Task: estimate the r2SCAN meta-GGA result for Hf₃TaCN₃ (P4/mmm).
Answer: theoretical electronic band gap 0.00 eV

Task: estimate the HISS result for Ti₂Rh₂Co₃Ni (Fmmm) (-1.2% strain applied along the [001] axis).
Answer: theoretical electronic band gap 0.00 eV

Task: estimate the HSE06 hybrid DFT result for Cd₂Zn₃S₄Te (R3m).
Answer: theoretical electronic band gap 0.47 eV

Task: estimate the HSE06 hybrid DFT result for CrMo (Fd3̄m).
Answer: theoretical electronic band gap 0.00 eV

Task: estimate the HSE06 hybrid DFT result for Mg₂Zn₂Se₃Te (Cm).
Answer: theoretical electronic band gap 2.05 eV

Task: estimate the mBEEF result for IrPtCu₂Al₄ (Cmm2).
Answer: theoretical electronic band gap 0.00 eV

Task: estimate the WC result for AgSn₂ (I4/mcm).
Answer: theoretical electronic band gap 0.00 eV

Task: estimate the LDA (VWN) result for B2AsN (P-4m2) (+0.5% biaxial strain in the (001) plane).
Answer: theoretical electronic band gap 0.00 eV

Task: estimate the DD-RSH-CAM result for In2Ga4NP4As (P1) (+1% biaxial strain in the (100) plane).
Answer: theoretical electronic band gap 0.89 eV

Task: estimate the HSEsol+SOC result for ZrPtS3Te (P3m1) (-0.5% biaxial strain in the (0001) plane).
Answer: theoretical electronic band gap 0.45 eV

Task: estimate the HSE06 hybrid DFT result for LiAgB₂O₄ (I4̄).
Answer: theoretical electronic band gap 4.45 eV

Task: estimate the optB88-vdW result for Cu₂GeS₃ (Imm2) (under uniaxial strain of +2.4% in the [001] direction, other dimensions fixed).
Answer: theoretical electronic band gap 0.00 eV
In the lab, unstrained Cu2GeS3 (Cc) shows a band gap of 1.59 eV (exciton photoluminescence).

Task: estimate the DFT-LDA result for C₂MgN₂S₂ (P2₁/c).
Answer: theoretical electronic band gap 3.12 eV

Task: estimate the mBEEF result for α-Sn (Fd3̄m) ((110) biaxial strain, ε = -1%).
Answer: theoretical electronic band gap 0.00 eV
In the lab, unstrained Sn (Fd-3m) shows a band gap of 0 eV (at an unstated temperature).

Task: estimate the HSE06 hybrid DFT result for monoclinic Ba₂BiTaO₆ ((100) biaxial strain, ε = +3%).
Answer: theoretical electronic band gap 3.48 eV
In experiments on Ba2BiTaO6 (R-3), the band gap is 3.2 eV (film, 40 nm, optical absorption).

Task: estimate the HSE03 result for MgRuGe2O6 (C2/m) (on the lattice of MgRuPb2O6).
Answer: theoretical electronic band gap 0.00 eV